DFT results

Lu$_2$ZnS$_4$ [#62] | DD-r2SCANH with spin-orbit coupling | DD-r2SCANH minimum direct gap minus fundamental gap: 0.00 eV
KCuHfTe$_3$ [#11] | r2SCAN+rVV10 | volume: 29.3 Å^3/atom
SrCa$_2$F$_6$ [#139] | DFT-HSE06 | calculated min. direct gap: 9.40 eV | bandgap calculated with spin–orbit coupling (SOC): 9.23 eV
CaMg$_2$Bi$_2$ [#164] | r2SCAN+rVV10 | volume: 29.7 Å^3/atom; vs lab value: volume 29.76 Å³/atom (diffraction)
Zn$_2$SnGeAs$_4$ [#82] | DFT-HSE06 | calculated min. direct gap: 0.88 eV | bandgap calculated with spin–orbit coupling (SOC): 0.76 eV
U$_8$AlSb$_8$Te$_7$ [#107] | r2SCAN+rVV10 (remark: the magnetic order is undecided) | maximum on-site magnetic moment: 2.72 μ_B | saturation magnetic polarisation J$_s$: 0.40 T | Fermi-level spin polarization magnitude: 68 %
NiTeO$_4$ [#14], start: r²SCAN | G₀W₀@r2SCAN | G0W0 quasiparticle band gap (r2SCAN starting point): 2.23 eV | minimum spin-conserving direct band gap (r2SCAN+G0W0): 2.23 eV | exchange splitting of the conduction band minimum from G0W0 on top of r2SCAN: 0.00 eV | spin splitting ΔE$_{VBM}$ (G₀W₀/r²SCAN): 0.00 eV
ZnCoFe4O8 [R3m], (11-20) surface, on: cation | r2SCAN+U (remark: with the H2O split) | H$_2$O adsorption energy at a metal or metalloid cation site: -1.59 eV | E$_{ads}$(H$_2$O) − E$_{ads}$(NH$_3$) on a metal or metalloid ion: -0.07 eV
MnCu3Si8P12 [P1] | HSEsol (remark: the magnetic order is undecided) | magnetization M: 0.20 μB per atom
Fe$_3$Pt$_7$ [#12], (001) slab | DFT-r2SCAN | surface energy per unit area: 2.00 J/m2
Li2Pb2S3 [R-3m] | r2SCAN+rVV10 | volume: 21.8 Å^3/atom
CaZn$_2$F$_6$ [#162] | DFT-r2SCAN | density: 4.06 g/cm^3 | energy relative to the most stable decomposition products: 17 meV/atom | crystal binding energy relative to isolated atoms: 4.27 eV atom⁻¹
D1a WNi$_4$ | DFT-r2SCAN | magnetization M: 0.00 μB per atom
WSiO$_5$ [#9] | G0W0 with spin-orbit coupling | calculated band-gap energy: 5.23 eV
In4SnSe8 [R3m], (01-12) surface | DFT-r2SCAN | surface energy per unit area: 0.18 J/m2
Sr15MgGe16O48 [Cm] | r2SCANh | volume: 10.8 Å^3/atom
VCr$_2$C [#63] | DFT-r2SCAN | volume: 9.9 Å^3/atom
Rh$_4$Be$_3$Si [#139], (100) slab | DFT-r2SCAN | workfunction: 4.90 eV
Cd$_4$BeTe$_5$ [#160] | DFT-r2SCAN | volume: 32.8 Å^3/atom
barite-type barium manganate | r2SCAN+rVV10 | maximum on-site magnetic moment: 0.80 μ_B | saturation magnetic polarisation J$_s$: 0.13 T | energy by which FM order is favored over the best competing order: 4 meV per magnetic atom
Mn$_{16}$Si$_{15}$O$_{44}$(PO$_4$) [#1] | r2SCAN+U (remark: the magnetic order is undecided) | magnetization M: 0.00 μB per atom
Fe4Pd [Fmmm] | DFT-r2SCAN | density: 8.65 g/cm^3 | energy relative to the most stable decomposition products: 56 meV/atom | crystal binding energy relative to isolated atoms: 4.55 eV atom⁻¹ | DOS(E$_F$): 0.62 per eV per atom
CdIn4As4Se [Pmn21] | DFT-r2SCAN | calculated band-gap energy: 0.16 eV
TiTaAlC [#164], (10-10) slab | DFT-r2SCAN | surface energy per unit area: 2.20 J/m2
Sc$_7$Al$_{24}$SbN$_{32}$ [#35] | r2SCANh (remark: the magnetic order is undecided) | magnetization M: 0.03 μB per atom
Zr$_2$Ni$_2$Ag [#127], (210) slab, no spin | DFT-r2SCAN | workfunction: 4.25 eV
Nd$_5$Ir$_2$Pb [#140], (101) slab | DFT-r2SCAN | workfunction: 2.67 eV
CuPtPSe$_2$ [#36] | DFT-HSE06 | calculated min. direct gap: 0.87 eV | bandgap calculated with spin–orbit coupling (SOC): 0.14 eV
Ba3MgO [Pm-3m], (210) surface | r2SCAN+rVV10 | workfunction: 2.45 eV
Gd3Cu2ZnSb4 [I-42d] | DFT-r2SCAN (remark: the magnetic order is undecided) | maximum on-site magnetic moment: 7.11 μ_B | saturation magnetic polarisation J$_s$: 0.39 T | Fermi-level spin polarization magnitude: 20 % | energy by which FM order is favored over the best competing order: -9 meV per magnetic atom
Ho2RuIr3 [P63/mmc], (0001) surface | DFT-r2SCAN | workfunction: 2.87 eV
Sc$_3$InO$_6$ [#146], neutral O monovacancy | DFT-r2SCAN | vacancy-induced Δμ$_{tot}$: 0.00 μ_B